Calculated properties

PtTiSi in Pnma, -1.2% equibiaxial strain in (100) | PBE | average volume per atom 14.8 A^3/atom
BiAg2 in P6/mmm | PBE | calculated Eg 0.00 eV
argutite (GeO2), +3.38% shear deformation between [110] and [001] | PBEsol | average nearest-neighbor distance 1.873 Å | shortest bond length from Ge to its first coordination sphere 1.861 Å | longest Ge bond length in the first coordination shell 1.918 Å
MoWSe4 in P-6m2, -1.2% equibiaxial strain in (0001) | r²SCANh | calculated direct gap Eg,dir 2.082 eV [experimental value: unstrained MoWSe4 (alloy, P63/mmc): smallest direct gap 1.6 eV (80 K, reflectance)]